Calculations on N(O) in scheelite-type CaMoO4 (#88) (6.25% N-doped) with r²SCAN yield an a of 5.244 Å, a cell length c of 11.45 Å, an average distance from the dopant atom to the nearest neighboring atom of 1.838 Å and a change in average atomic volume of 0.810 %.
Calculations on Hg3ZnSe4 (#121) with r²SCAN yield an a of 6.056 Å and a cell length c of 12.06 Å.
Calculations on CdAlBiTe (#160) with r²SCAN yield an a of 4.544 Å, a cell length c of 22.50 Å, a ρ of 5.891 g/cc, a mean nearest-neighbour (NN) spacing of 2.734 Å and an average distance between Al and its 4 nearest neighbours of 2.737 Å.
With PBEsol, we obtain for Pt(Al) (site 1 of 3) in MoAl5 (#182) (site fraction 1/30) an a of 4.909 Å, a cell length c of 8.713 Å, a mean distance between the dopant and its 12 nearest neighbours of 2.780 Å and a change in average atomic volume of -0.009 %.
Calculations on SrPdGe3 (#107) with r²SCAN yield an a of 4.497 Å and a cell length c of 10.22 Å. Experiment gives SrPdGe3 (I4mm) a = 4.468 Å (X-ray powder diffraction).
Calculations on WSTe (#1) with r²SCAN+rVV10 yield an a of 3.345 Å, a b of 5.770 Å and a cell length c of 14.05 Å.
With rVV10, we obtain for Sb substituting for S (site 3 of 3) in HfSn3S3Se5 (P3m1) (1 in 9) an a of 3.874 Å, a cell length c of 23.70 Å, a mean distance between the dopant and its 3 nearest neighbours of 3.005 Å and a change in average atomic volume of 0.566 %.
Calculations on Hf4PdGa (#124) with r²SCAN yield an a of 6.645 Å and a cell length c of 5.320 Å.
Calculations on Ba2PtSi (R3m) with r²SCAN yield an a of 4.364 Å, a cell length c of 27.13 Å, a ρ of 5.543 g/cc, a mean nearest-neighbour (NN) spacing of 2.921 Å and a minimum interatomic distance of 2.519 Å.
With r²SCAN, we obtain for C(As) (site 1 of 4) in Ga3AlAs4 (#156) (site fraction 1/16) an a of 3.946 Å, a cell length c of 13.04 Å, a mean distance between the dopant and its 4 nearest neighbours of 2.060 Å and a change in average atomic volume of -3.625 %.
With r²SCAN, we obtain for P substituting for Se (next to 1 Sb and 2 Y) in K2YSbSe4 (P2/m) (1 in 16) an a of 7.307 Å, a b of 4.223 Å, a cell length c of 7.978 Å, a mean distance between the dopant and its 3 nearest neighbours of 2.722 Å and a change in average atomic volume of 0.303 %.
Calculations on Mn(Sn) (site 2 of 2) in FeSn2 (#69) (site fraction 1/24) with PBEsol yield an a of 5.213 Å, a b of 9.117 Å, a cell length c of 9.063 Å, a mean distance between the dopant and its 15 nearest neighbours of 3.090 Å and a change in average atomic volume of -1.061 %.
With r²SCAN, we obtain for Te substituting for Sb in Cs2K2ZnSb2 (R-3m) (1 in 8) an a of 6.366 Å, a cell length c of 28.95 Å and a change in average atomic volume of 1.790 %.
With HSE06, we obtain for Pb4SSe3 (#11) an a of 8.651 Å, a b of 4.324 Å, a cell length c of 12.27 Å, a ρ of 7.942 g/cc, a mean nearest-neighbour (NN) spacing of 3.035 Å and a β angle of the conventional unit cell of 90.00 deg.
Calculations on SnSi5C3Ge3 (#25) with r²SCAN yield an a of 3.555 Å, a b of 3.560 Å and a cell length c of 15.39 Å.
With r²SCAN, we obtain for vanadium on the niobium site (site 1 of 2) in Hf4Nb2TiC7 (#44) (site fraction 1/4) an a of 3.205 Å, a b of 4.539 Å, a cell length c of 22.44 Å, a mean distance between the dopant and its 6 nearest neighbours of 2.222 Å and a change in average atomic volume of -1.222 %.
Calculations on Pb(As) in a sheet of AsP (site fraction 1/16) with r²SCAN yield an a of 3.446 Å, a b of 5.936 Å, an out-of-plane distance between the outermost atoms of 2.026 Å, a mean distance between the dopant and its 3 nearest neighbours of 2.812 Å and a ΔA_atom/A_atom of 0.490 %.
With r²SCAN, we obtain for Hf substituting for Zr in ZrNb3Fe8 (R3m) (1 in 4) an a of 4.908 Å, a cell length c of 24.08 Å, a mean distance between the dopant and its 16 nearest neighbours of 2.917 Å and a change in average atomic volume of -0.205 %.
With r²SCAN+D3(BJ), we obtain for Mg(Ta) in 2Ha-TaSe2 (site fraction 1/8) an a of 3.469 Å, a cell length c of 13.02 Å, a mean distance between the dopant and its 6 nearest neighbours of 2.678 Å and a change in average atomic volume of 1.732 %.
With r²SCAN, we obtain for Cu2SiSe4 (#121) an a of 5.440 Å and a cell length c of 10.45 Å.
With r²SCAN, we obtain for C(P) (site 6 of 7) in Ga4Al4P7As (#8) (site fraction 1/21) an a of 14.32 Å, a b of 3.832 Å, a cell length c of 13.33 Å, a mean distance between the dopant and its 4 nearest neighbours of 2.005 Å and a change in average atomic volume of -2.217 %.
With PBEsol, we obtain for Ti2HgBr4 (#12) an a of 19.13 Å, a b of 3.346 Å and a cell length c of 6.098 Å.
With r²SCAN, we obtain for Ca(Ba) in Ba3GeO5 (#215) (site fraction 1/12) an a of 5.508 Å, a mean distance between the dopant and its 6 nearest neighbours of 2.455 Å and a change in average atomic volume of -3.314 %.
Calculations on Cd(Pd) (site 2 of 2) in D022 TaPd3 (#139) (site fraction 1/27) with r²SCAN yield an a of 3.891 Å, a cell length c of 8.086 Å, a mean distance between the dopant and its 12 nearest neighbours of 2.821 Å and a change in average atomic volume of 0.827 %.
With r²SCAN, we obtain for Ra substituting for K in K2Ag2GeSe4 (Fddd) (1 in 8) an a of 6.581 Å, a b of 13.89 Å, a cell length c of 22.25 Å, a mean distance between the dopant and its 17 nearest neighbours of 3.875 Å and a change in average atomic volume of 0.917 %.
With r²SCAN, we obtain for Si substituting for Al (next to 6 Ni and 2 Ru) in RuNi2Al3 (P-3m1) (1 in 18) an a of 4.100 Å, a cell length c of 5.044 Å, a mean distance between the dopant and its 8 nearest neighbours of 2.460 Å and a change in average atomic volume of -0.439 %.
With r²SCAN, we obtain for Sb(Nb) in L12 NbRh3 (25% Sb-doped) an a of 3.882 Å, a mean distance between the dopant and its 12 nearest neighbours of 2.778 Å and a change in average atomic volume of 1.202 %.
Calculations on Co(Ir) in Cu3Au-type NbIr3 (8.33% Co-doped) with r²SCAN yield an a of 3.880 Å, a mean distance between the dopant and its 12 nearest neighbours of 2.715 Å and a change in average atomic volume of -1.459 %.
With HSE06, we obtain for N substituting for O (site 2 of 4) in Na2BSO4F3 (P-1) (6.25% N) an a of 6.692 Å, a b of 6.662 Å, a cell length c of 6.712 Å, an average distance from the dopant atom to the nearest neighboring atom of 1.537 Å and a change in average atomic volume of 0.545 %.
Calculations on Sb(Ti) (site 2 of 3) in HfTi3O8 (#8) (site fraction 1/9) with r²SCAN yield an a of 10.61 Å, a b of 3.863 Å, a cell length c of 7.693 Å, a mean distance between the dopant and its 6 nearest neighbours of 2.005 Å and a change in average atomic volume of 1.518 %.
Calculations on Pd(Rh) (site 3 of 3) in WMo4Rh5 (#123) (20% Pd-doped) with r²SCAN yield an a of 2.722 Å, a cell length c of 19.74 Å, a mean distance between the dopant and its 12 nearest neighbours of 2.788 Å and a change in average atomic volume of 0.748 %.
Calculations on P substituting for Sb (next to 3 Cd and 1 Sb) in Cd3Tl2Sb3 (P-1) (1 in 12) with PBEsol yield an a of 4.862 Å, a b of 8.885 Å, a cell length c of 11.73 Å, a mean distance between the dopant and its 4 nearest neighbours of 2.571 Å and a change in average atomic volume of -1.936 %.